First-principles data

Within PBEsol, In2O3 in C2/m is found to have a lattice parameter a of 12.12 angstrom, a lattice parameter b of 3.314 angstrom, a c lattice constant of 6.864 angstrom, a crystal density of 6.970 g/cm³, a mean NN distance of 2.090 angstrom and a conventional unit-cell parameter β of 106.3 degrees. As measured, In2O3 (cubic, Ia-3) has a density of 7.18 g/cm³ (298 K). In2Ga2AlAs5 in Cm was studied in LDA, where its lattice parameter a equals 13.54 angstrom, its lattice parameter b equals 4.086 angstrom, its c lattice constant equals 10.03 angstrom, its crystal density equals 5.295 g/cm³, its mean NN distance equals 2.470 angstrom and its conventional unit-cell parameter β equals 119.4 degrees. Within PBEsol, η-AuSn4 in Ccce is found to have a lattice parameter a of 6.557 angstrom, a lattice parameter b of 11.75 angstrom and a c lattice constant of 6.447 angstrom. In the lab, it shows a = 6.516 Å (298 K, Bond X-ray diffractometry, on the paper's own axes). Within PBE, a Co-for-Ni substitution (Co(Ni)) in MoNiSi in F-43m (25% Co) is found to have a lattice parameter a of 5.588 angstrom, an average bond length at the dopant site (8 nearest neighbors) of 2.407 angstrom and a relative change in mean atomic volume of -0.729 %. Within rev-vdW-DF2, CdPbO2 in P4mm is found to have a lattice parameter a of 4.263 angstrom, a c lattice constant of 3.926 angstrom, a crystal density of 8.183 g/cm³, a mean NN distance of 2.266 angstrom and a mean spacing of neighbouring layers of 3.926 angstrom. Within PBEsol, a Sn-for-Hg substitution (Sn(Hg)) in Mg2Hg in Pnma (1 in 8) is found to have a lattice parameter a of 6.249 angstrom, a lattice parameter b of 4.572 angstrom, a c lattice constant of 8.853 angstrom, an average bond length at the dopant site (10 nearest neighbors) of 3.052 angstrom and a relative change in mean atomic volume of 1.934 %. Within PBE, O substituting for N in WMoN2 in P-6m2 (under +1% of biaxial strain in the (0001) plane, 25% O) is found to have a lattice parameter a of 2.901 angstrom, a c lattice constant of 6.776 angstrom, an average bond length at the dopant site (6 nearest neighbors) of 2.434 angstrom and a relative change in mean atomic volume of 18.21 %. ordered Ga0.8Al0.2As in I-4 was studied in PBEsol, where its lattice parameter a equals 8.996 angstrom and its c lattice constant equals 5.689 angstrom. A Bi-for-Nb substitution (Bi(Nb)) (next to 6 N) in TaNb2CN2 in P3m1 (25% Bi) was studied in PBE, where its lattice parameter a equals 3.055 angstrom, its c lattice constant equals 9.125 angstrom, its average bond length at the dopant site (6 nearest neighbors) equals 2.837 angstrom and its relative change in mean atomic volume equals 10.46 %. Sr2TiMnO6 in Fm-3m was studied in PBEsol (remark: not the ground state), where its lattice parameter a equals 7.665 angstrom. Within PBEsol, NbMo2 in P-3m1 (under +2.4% of biaxial strain in the (0001) plane ({111} on the underlying cubic axes)) is found to have a lattice parameter a of 4.575 angstrom and a c lattice constant of 2.699 angstrom. Within PBEsol, In substituting for Si (next to 5 Ge, 1 Mo and 4 W) in MoW3Ge4Si4 in I4mm (12.5% In) is found to have a lattice parameter a of 4.629 angstrom, a c lattice constant of 16.20 angstrom, an average bond length at the dopant site (10 nearest neighbors) of 2.746 angstrom and a relative change in mean atomic volume of 2.551 %. Within PBE, a Sn-for-Al substitution (Sn(Al)) (site 3 of 3) in ordered Ga0.5Al1.5O3 in R3 (1 in 12) is found to have a lattice parameter a of 4.950 angstrom, a c lattice constant of 13.38 angstrom, an average bond length at the dopant site (6 nearest neighbors) of 2.163 angstrom and a relative change in mean atomic volume of 4.278 %. Within r2SCAN+D3(BJ), a Br-for-S substitution (Br(S)) (site 3 of 4) in ordered W0.5Mo0.5S2 in P-3m1 (1 in 32) is found to have a lattice parameter a of 3.170 angstrom, a c lattice constant of 24.83 angstrom, an average bond length at the dopant site (3 nearest neighbors) of 2.643 angstrom and a relative change in mean atomic volume of 0.441 %. An Ag-for-Zn substitution (Ag(Zn)) in alpha-ZnCl2 (1 in 10) was studied in PBEsol, where its lattice parameter a equals 5.988 angstrom, its c lattice constant equals 8.944 angstrom, its average bond length at the dopant site (4 nearest neighbors) equals 2.411 angstrom and its relative change in mean atomic volume equals 6.048 %. Within PBE, MgCd5S3Te3 in Pm is found to have a lattice parameter a of 7.624 angstrom, a lattice parameter b of 4.417 angstrom and a c lattice constant of 10.76 angstrom. ordered Sc0.8Al0.2N in R-3m was studied in PBE, where its lattice parameter a equals 3.144 angstrom, its c lattice constant equals 38.21 angstrom, its crystal density equals 4.216 g/cm³, its mean NN distance equals 2.208 angstrom and its avg. distance from Al to its 6 NNs equals 2.140 angstrom. Within PBE, P substituting for S in AuCu3OS in R3m (1 in 4) is found to have a lattice parameter a of 6.078 angstrom, a c lattice constant of 9.587 angstrom, an average bond length at the dopant site (4 nearest neighbors) of 2.186 angstrom and a relative change in mean atomic volume of -3.114 %. Within PBEsol, GaInAsSb in R3m is found to have a lattice parameter a of 4.316 angstrom, a c lattice constant of 21.13 angstrom, a crystal density of 5.573 g/cm³, a mean NN distance of 2.548 angstrom and a shortest interatomic distance of 2.453 angstrom. Within PBE+D3(BJ), Cl substituting for S in 1T-HfS2 in P-3m1 (12.5% Cl) is found to have a lattice parameter a of 3.579 angstrom, a c lattice constant of 5.836 angstrom, an average bond length at the dopant site (3 nearest neighbors) of 2.646 angstrom and a relative change in mean atomic volume of -0.315 %. IrCo2Ag in Pmmm was studied in PBEsol, where its lattice parameter a equals 2.646 angstrom, its lattice parameter b equals 3.624 angstrom, its c lattice constant equals 5.459 angstrom, its crystal density equals 13.26 g/cm³, its mean NN distance equals 2.504 angstrom and its shortest interatomic distance equals 2.411 angstrom. PtSSe in P3m1 was studied in rev-vdW-DF2, where its lattice parameter a equals 3.685 angstrom and its c lattice constant equals 4.908 angstrom. A (100) film of HfTiGeSi3 (about 9 Å thick (on the ordered crystal's own axes)) was studied in PBEsol, where its lattice parameter a equals 5.029 angstrom, its lattice parameter b equals 8.435 angstrom, its mean NN distance equals 2.561 angstrom and its vertical distance between the top and bottom atoms equals 6.458 angstrom. Within PBE, a Nb-for-Zr substitution (Nb(Zr)) in BaZrO3 in Cmmm (under +1.2% of biaxial strain in the (110) plane, 25% Nb) is found to have a lattice parameter a of 5.867 angstrom, a lattice parameter b of 6.056 angstrom, a c lattice constant of 4.282 angstrom, an average bond length at the dopant site (6 nearest neighbors) of 2.064 angstrom and a relative change in mean atomic volume of -1.176 %.